zircon-type ZrSiO4, +0.75% (001) biaxial strain by DFT (PBEsol) -> V/N 11.0 Å3/atom; vs experimental value: unstrained ZrSiO4 (I41/amd): volume 10.94 Å³/atom (diffraction)
In5P3As2 (Cm), -0.5% uniaxial strain along [001] by DFT (PBE) -> ΔE vs. the undeformed cell 0.192 meV/atom, uniaxial normal stress (compression negative) -0.447 GPa
MgZnSe2 (P3m1), +1.6% biaxial strain in the (0001) plane by vdW-DF-cx -> wavenumber of the lowest-lying optical phonon at the Brillouin zone centre (negative if imaginary) 44.21 cm-1
fluorite-type lutetium dihydride (#225), -1% (111) biaxial strain by r2SCAN meta-GGA -> wavenumber of the lowest-lying optical phonon at the Brillouin zone centre (negative if imaginary) 1002 cm-1
GeSi2O6 (C2), -1.2% uniaxial strain along [001] by DFT (PBEsol) (remark: doubtful) -> shortest Ge–neighbor distance in the first coordination shell 1.739 Å, longest Ge–X distance (X = first-shell neighbor) 1.742 Å
YF3 (Pnma), +4.5% biaxial strain in the (001) plane, other dimensions held by DFT (PBE) -> average nearest-neighbor distance 2.279 Å, shortest Y–neighbor distance in the first coordination shell 2.215 Å, longest Y–X distance (X = first-shell neighbor) 2.503 Å
FeSi-type manganese silicide, +3% uniaxial deformation along [110], cell otherwise fixed by DFT (PBE) -> average nearest-neighbor distance 2.306 Å, shortest Si–neighbor distance in the first coordination shell 2.289 Å, longest Si–X distance (X = first-shell neighbor) 2.883 Å
tetragonal GaAlSc2N4 (#123) by HSE06 hybrid DFT -> theoretical minimum direct band gap 1.842 eV
trigonal Mn2ScInO6 (#164) by DFT (PBEsol) -> unit-cell edge length a 3.350 Å, cell length c 11.51 Å, ρ 5.427 g/cc, average nearest-neighbor distance 1.957 Å, shortest O–neighbor distance in the first coordination shell 1.882 Å, longest O–X distance (X = first-shell neighbor) 1.935 Å
Ge2HfTiO6 (Amm2) by r2SCAN meta-GGA -> direction-averaged hole mass mh (harmonic mean) 0.749 m_0
rhombohedral Ru2BiLaO6 (#155), at 7.5 GPa by DFT (PBE) -> magnetic moment per atom 0.20 μ_B/atom
tetragonal Zr2Pb3O7 (#139) by DFT (PBE) -> direction-averaged hole mass mh (harmonic mean) 0.572 m_0